First-principles data

B3 In1 N3 P1 (Pmm2) was studied in MACE-MPA-0+D3(BJ) (machine-learned potential) (remark: without LO-TO splitting), where its maximum zone-center phonon frequency (no LO-TO splitting) equals 1268 1/cm.
Within SCAN, Nb1 Si8 Ti3 (Pmm2) is found to have a DOS near EF (about ±0.4 eV) of 0.297 states/eV per atom.
Within DFT (PBE), Bi1 Ca2 O6 Ta1 (I4/m) (using the Pb₂BiTaO₆ cell parameters) is found to have a hole effective mass (harmonic mean over directions) of 0.498 m0.
Al2 Ga1 In1 Sb4 (Pmm2) was studied in DFT (PBEsol), where its hole effective mass (harmonic mean over directions) equals 0.088 m0, its polycrystalline shear modulus in the Voigt-Reuss-Hill approximation equals 27.21 GPa and its Young's modulus (Voigt–Reuss–Hill average) equals 69.19 GPa.
Within DFT (PBEsol), FeCoPt2 (Fm-3m) (remark: not the ground state; doubtful) is found to have a net magnetic moment μ of 1.4 Bohr magnetons per atom.
Hf1 O8 Ti3 (C2/m) was studied in optB88-vdW, where its hole effective mass (harmonic mean over directions) equals 2.435 m0.
Within r2SCAN meta-GGA, Nb5CN4 (R-3m) (at 9 GPa) is found to have a unit cell dimension a of 3.108 Å, a lattice constant c of 37.92 Å, a ρ of 8.363 g/cm³, an average nearest-neighbour interatomic distance of 2.178 Å, a shortest center-to-vertex distance in the C coordination polyhedron of 2.161 Å and a largest C–ligand distance in the first coordination shell of 2.161 Å.
Within DFT (PBE), K2NiF4-type distrontium stannate (I4/mmm) is found to have a lowest optical phonon frequency at Γ (imaginary shown as negative) of 78.91 1/cm.
Within DFT (PBEsol), MnFeGe (P63/mmc) (+1% biaxial strain in the (0001) plane) is found to have a DOS near EF (about ±0.2 eV) of 0.817 states/eV per atom, a spin polarization near the Fermi level of 1.17 %, a maximum local spin moment of 2.256 Bohr magnetons, an E(ε) − E(0) of 3.715 meV atom⁻¹ and an average of the two in-plane principal stresses (tension taken as positive) of 4.902 GPa.
Within MACE-MPA-0 (machine-learned potential), O7 Sc3 Ta1 (C222₁) is found to have an E_form of -3.4 eV per atom.
Within DFT-LDA, Si1 Ta1 (P6₃/mmc) (under 4.5 GPa) (remark: doubtful) is found to have a Fermi-surface average of vF of 3.931 10⁵ m/s.
cubic cesium cadmium tribromide was studied in r2SCAN meta-GGA (remark: doubtful), where its calculated lowest direct bandgap equals 1.752 eV. Experiment gives CsCdBr3 (P63/mmc) an optical gap of 4.1 eV (experimental value quoted from earlier work).
tellurium-I (+0.75% (10-10) biaxial strain) was studied in PET-OMAD-S (machine-learned potential), where its E(ε) − E(0) equals 0.952 meV atom⁻¹ and its average of the two in-plane principal stresses (tension taken as positive) equals 0.557 GPa.
Cr1 N2 Zr1 (P-6m2) (using the ZrWN₂ cell parameters) was studied in DFT (PBE) (remark: doubtful), where its average nearest-neighbour interatomic distance equals 2.195 Å and its average Cr-site bond length (6 nearest neighbors) equals 2.118 Å.
IrCu (Cmmm) was studied in MACE-MPA-0 (machine-learned potential), where its V/N equals 14 Å³/atom.
Cd2SSe (P3m1) (+1.5% uniaxial strain along [0001]) was studied in MACE-MPA-0+D3(BJ) (machine-learned potential), where its V/N equals 27 Å³/atom.
zirconium(IV) oxide (P4₂/nmc) (+1% strain applied along the [110] axis) was studied in DFT (PBE), where its calculated lowest direct bandgap equals 4.085 eV. Measurements on ZrO2 (tetragonal, P42/nmc) find a smallest direct gap of 5.87 eV (film, nanostructure, 5 nm layers in Al2O3 nanolaminate, Al2O3 absorption subtracted, optical transmission and reflection).
AgTlSe2 (I-42d) (at 1.5 GPa) was studied in DFT (PBEsol), where its unit cell dimension a equals 6.038 Å, its lattice constant c equals 12.09 Å, its ρ equals 7.087 g/cm³, its average nearest-neighbour interatomic distance equals 2.593 Å and its average Tl-site bond length (4 nearest neighbors) equals 2.662 Å.
Within DFT (PBE), Ba1 Ca1 O6 Ti2 (P4mm) (+3% (001) biaxial strain) is found to have a unit cell dimension a of 4.008 Å, a lattice constant c of 7.959 Å, a ρ of 4.794 g/cm³, an average nearest-neighbour interatomic distance of 2.080 Å, a shortest center-to-vertex distance in the Ba coordination polyhedron of 2.812 Å and a largest Ba–ligand distance in the first coordination shell of 2.840 Å.
Al1 Ga1 O3 (R-3) was studied in HSE06 hybrid DFT, where its calculated lowest direct bandgap equals 6.075 eV. As measured, Al1 Ga1 O3 (alloy, R-3c) has a band gap of 6.45 eV (film, XPS energy-loss onset).
Within MACE-MPA-0 (machine-learned potential), In2 Ir1 Li1 (Fm-3m) is found to have a V/N of 18 Å³/atom. When In2 Ir1 Li1 (Fm-3m) is measured, the volume is 16.88 Å³/atom (diffraction).
Within PET-OMat-S (machine-learned potential), CaCu5-type SrCu5 (P6/mmm) (+4.5% biaxial strain in the (0001) plane) is found to have an E(ε) − E(0) of 19.08 meV atom⁻¹ and an average of the two in-plane principal stresses (tension taken as positive) of 3.932 GPa.
Within DFT-LDA, Al1 Co2 Mo1 (Fm-3m) is found to have a DOS near EF (about ±0.2 eV) of 1.180 states/eV per atom, a Fermi-surface average of vF of 2.031 10⁵ m/s, a spin polarization near the Fermi level of -36.64 % and a maximum local spin moment of 0.742 Bohr magnetons.
GeSi5C6 (P3m1) was studied in GFN1-xTB (tight binding), where its hole effective mass (harmonic mean over directions) equals 0.694 m0.